Calculated properties

When the ZnSnAsP (010) surface (Cc) (12.2 Å film) is calculated with r2SCAN+rVV10, the theoretical min. direct gap is 1.043 eV.
As measured, ZnI2 (I41/acd) has a band gap of 4.75 eV. We ran HSE06@PBE on zinc iodide (P4$_2$/nmc) and found that its theoretical min. direct gap is 3.352 eV.
We ran HSE06@PBE on the zincblende tin carbide (110) surface (7.2 Å film, hydrogen-capped) and found that its theoretical min. direct gap is 2.864 eV.
When bulk BaO (NaCl type, Fm-3m) is measured, the smallest direct gap is 3.98 eV (single crystal, 2 K, direct gap at X point). We ran PBE+D4 on the NaCl-type barium oxide (110) surface (7.9 Å film) and found that its theoretical min. direct gap is 1.814 eV.
Measurements on bulk Y2O3 (cubic, Ia-3) find a band gap of 5.6 eV. We ran DFT (LDA) on the (11-20) surface of A-type Y2O3 (P-3m1) (5.5 Å film) and found that its theoretical min. direct gap is 2.281 eV.
As measured, La2O3 (C-form, Ia-3) has an optical gap of 5.6 eV (film, onset of strong absorption, UV absorption edge). When hexagonal lanthanum oxide is calculated with PBE0@PBE (remark: doubtful), the theoretical min. direct gap is 6.654 eV.
We ran hybrid DFT (HSE06) on BeGeP4SnZn (I-4, no. 82) and found that its theoretical min. direct gap is 1.880 eV.
When the ordered Ga$_{0.5}$Al$_{0.5}$N (11-20) surface (R-3m) (8.8 Å film) is calculated with rSCAN, the theoretical min. direct gap is 0.741 eV.
When a 2D sheet of Hf$_2$TiSe$_6$ (R-3) (1 layer) is calculated with DFT-PBE (remark: doubtful: the gap is so narrow that the bands may be crossed or inverted), the theoretical min. direct gap is 0.629 eV.
In the lab, MgZn2O3 (alloy, P63mc) shows a band gap of 3.99 eV (film, optical transmission). When the MgZn$_2$O$_3$ (010) surface (Imm2) (14.7 Å film) is calculated with hybrid DFT (HSE06), the theoretical min. direct gap is 3.218 eV.
Experimentally, MgTi2O5 (Cmcm) has a band gap of 3.6 eV (298 K). We ran DFT-PBE on karrooite (magnesium dititanate) and found that its theoretical min. direct gap is 2.823 eV.
We ran DFT-PBEsol on the (100) surface of Mg2SnSiN4 (I-4) (4.7 Å film) and found that its theoretical min. direct gap is 1.037 eV.
We ran hybrid DFT (HSE06) on the In$_3$PAsSb (100) surface (Imm2) (4.4 Å film) and found that its theoretical min. direct gap is 1.708 eV.
As measured, CsI3 (Pnma) has a band gap of 1.79 eV (single crystal). We ran PBE0@PBE on cesium triiodide (Pnma) and found that its theoretical min. direct gap is 3.479 eV.
When bulk SrTiO3 (I4/mcm) is measured, the band gap is 3.2 eV (single crystal, 4.2 K, spectroscopic ellipsometry). We ran hybrid DFT (HSE06) on the tetragonal strontium titanate (100) surface (8.2 Å film) and found that its theoretical min. direct gap is 4.016 eV.
We ran DFT-PBEsol on the Ga$_2$AlAsSb$_2$ (010) surface (Imm2) (8.5 Å film) and found that its theoretical min. direct gap is 0.796 eV.